Computed values

According to HISS, the (100) surface plane of ZnP2 (zinc diphosphide) in #33 (18.4 Å thick film) has a computed lowest direct band-gap energy E_dir of 2.677 eV. When bulk ZnP2 (P43212) is measured, the smallest direct gap is 2.46 eV (at an unstated temperature).

At the TASK level, TlHBr2(100) in #140 (3.7 Å thick film) shows a computed lowest direct band-gap energy E_dir of 4.798 eV.

According to HISS, Mg2AgGaSe4 in I-42m has a computed lowest direct band-gap energy E_dir of 2.922 eV.

According to HSE06, Cs2CdGeTe4(100) in #121 (4.5 Å thick film) has a computed lowest direct band-gap energy E_dir of 2.229 eV.

According to N12, a slab model of the (10-10) surface of CsBr (cesium bromide) (thickness of about 13 Å, with substitution of the outermost Cs by Tl) has a computed lowest direct band-gap energy E_dir of 3.513 eV.

According to HSE12s, AlOCl (aluminum oxychloride) in #29 has a computed lowest direct band-gap energy E_dir of 5.830 eV and a harmonic average of the effective mass of holes over crystal directions of 1.677 mₑ.

At the HSE06 level, HgAsP in #160 shows a computed lowest direct band-gap energy E_dir of 1.514 eV.

According to PBEsol, Ruddlesden-Popper strontium orthotitanate(100) (9.7 Å thick film) has a computed lowest direct band-gap energy E_dir of 2.175 eV.

According to HSE06, Ta2SnO6(010) in #12 (3.8 Å thick film) has a computed lowest direct band-gap energy E_dir of 2.989 eV.

At the LDA level, ScIn2N3(010) in #71 (4.6 Å thick film) shows a computed lowest direct band-gap energy E_dir of 0.637 eV.

At the vdW-DF3-opt2 level, Pb5S2I6 in C2/m shows a computed lowest direct band-gap energy E_dir of 1.707 eV. Experimentally, it has an optical gap of 2.0 eV (single crystal, 298 K, approximate value, reflectance).

At the HSE06 level, Ca2AuO2Br(11-20) in #166 (3.8 Å thick film) shows a computed lowest direct band-gap energy E_dir of 3.627 eV.

At the HSE06 level, KAuCl2(100) in #12 (16.3 Å thick film) shows a computed lowest direct band-gap energy E_dir of 5.164 eV.

According to HSE06, TlHF2 in #140 has a computed lowest direct band-gap energy E_dir of 4.838 eV.

According to LDA, the (001) surface plane of SnO2 (tin dioxide) in #227 (8.9 Å thick film) has a computed lowest direct band-gap energy E_dir of 1.117 eV. Measurements on SnO2 (P42/mnm) find a band gap of 3.6 eV (n-type).

According to EV93, GeHfO3 in R3m has a computed lowest direct band-gap energy E_dir of 4.104 eV.

According to r2SCAN, PbSn4S5(100) in #79 (13.7 Å thick film) has a computed lowest direct band-gap energy E_dir of 1.065 eV.

According to TASK, β-strontium cyanamide(10-10) in #166 (6.8 Å thick film) has a computed lowest direct band-gap energy E_dir of 3.900 eV.

According to HISS+SOC, the (100) surface of In2AlAs2Sb in I-4m2 (8.6 Å film) has a computed lowest direct band-gap energy E_dir of 1.577 eV.

At the HSE06 level, Cd2ZnS2Te in #8 shows a computed lowest direct band-gap energy E_dir of 1.427 eV.

At the HSE06@PBE level, Ga5P3As2(100) in #5 (8.7 Å thick film) shows a computed lowest direct band-gap energy E_dir of 1.687 eV. In experiments on GaP0.6As0.4 (alloy, F-43m), the smallest direct gap is 2.16 eV (polycrystal, 1e+17 carriers per cm³, 300 K, electroreflectance).

At the LDA level, rock-salt potassium bromide(001) (19.7 Å thick film) shows a computed lowest direct band-gap energy E_dir of 4.029 eV. As measured, bulk KBr (Fm-3m) has a band gap of 7.4 eV.

At the HSE06 level, Rb2PbO3(110) in #62 (7.9 Å thick film) shows a computed lowest direct band-gap energy E_dir of 3.197 eV.

At the GW (G0W0 from r2SCAN) level, a nanosheet of LiH2N in #15 (1-layer) (remark: doubtful) shows a computed lowest direct band-gap energy E_dir of 6.396 eV.